Computed values

zinc-blende BeSe / rSCAN / V/N: 17.1 Å³/atom
AgAl (P-3m1) / EAM (force field) (remark: doubtful: it relaxed to a cell whose proportions differ from the given one's by over 8%) / V/N: 17.0 Å³/atom; vs experimental value: AgAl (R-3m): volume = 17.18 Å³/atom (diffraction)
TlBiTe2 (C2/m) / DFT (PBE) / V/N: 36.1 Å³/atom
BaGeF6 (R-3m) / WC / V/N: 13.7 Å³/atom; vs experimental value: volume = 13.63 Å³/atom (diffraction)
MgInAlO4 (R3m) / PBE+D4+U / V/N: 11.3 Å³/atom
zinc-blende ZnO / DFT (PBE) / V/N: 12.4 Å³/atom; vs experimental value: ZnO (P63mc): volume = 11.90 Å³/atom (293 K, diffraction)
BaAu2 (P6/mmm) / DFT (PBEsol) / V/N: 27.1 Å³/atom; vs experimental value: volume = 27.44 Å³/atom (diffraction)
B2 YZn (Pm-3m) / DFT (r2SCAN) / V/N: 22.7 Å³/atom; vs experimental value: volume = 22.56 Å³/atom (diffraction)
LiF (Fm-3m), at 10 GPa / r²SCAN+D3(BJ) / V/N: 7.2 Å³/atom; vs experimental value: LiF (Fm-3m) at ambient pressure: volume = 8.17 Å³/atom (diffraction)
tetragonal CsO2 / DFT (PBEsol) / V/N: 22.3 Å³/atom; vs experimental value: volume = 24.55 Å³/atom (diffraction)
Ga3AlN4 (I-42m) / DFT (PBEsol) / V/N: 11.1 Å³/atom
B2 CsCl / DFT (PBEsol) / V/N: 33.7 Å³/atom; vs experimental value: volume = 34.84 Å³/atom (diffraction)
rock-salt PbSe (Fm-3m) / PET-OMAD-S (machine-learned potential) / V/N: 28.4 Å³/atom; vs experimental value: volume = 28.71 Å³/atom (diffraction)
L11 PtCu (R-3m) / DFT (LDA) / V/N: 13.1 Å³/atom
body-centered cubic V, at 6 GPa / DFT (LDA) / V/N: 12.3 Å³/atom; vs experimental value: V (Im-3m) at ambient pressure: volume = 13.83 Å³/atom (diffraction)
Li3Ag (Pm-3m) / DFT (PBE) / V/N: 17.0 Å³/atom
Mg2TiSnO6 (R3) / PET-OMAD-S (machine-learned potential) / V/N: 10.8 Å³/atom
LaAl2Ge2 (P-3m1), +2% uniaxial strain along [0001] / DFT (PBE) / V/N: 23.2 Å³/atom; vs experimental value: unstrained LaAl2Ge2 (P-3m1): volume = 22.43 Å³/atom (diffraction)
2H-ZnS / PET-OMat-S (machine-learned potential) / V/N: 20.2 Å³/atom; vs experimental value: volume = 19.81 Å³/atom (diffraction)
AlB2-type TaB2 (P6/mmm), -3% biaxial strain in the (11-20) plane / DFT (PBEsol) / V/N: 8.7 Å³/atom; vs experimental value: unstrained TaB2 (P6/mmm): volume = 8.81 Å³/atom (diffraction)
HfZr2N3 (I4/mmm) / PW91 / V/N: 12.1 Å³/atom
α-Zr, at 6 GPa / PET-OMAD-S (machine-learned potential) / V/N: 21.1 Å³/atom; vs experimental value: Zr (P63/mmc) at ambient pressure: volume = 23.28 Å³/atom (diffraction)
Pt (Fm-3m), +1.5% uniaxial strain along [110] / GFN1-xTB (tight binding) / V/N: 17.3 Å³/atom; vs experimental value: unstrained Pt (Fm-3m): volume = 15.08 Å³/atom (diffraction)
alpha-WC, +0.75% biaxial strain in the (10-10) plane / DFT (r2SCAN) / V/N: 10.5 Å³/atom; vs experimental value: unstrained WC (P-6m2): volume = 10.38 Å³/atom (diffraction)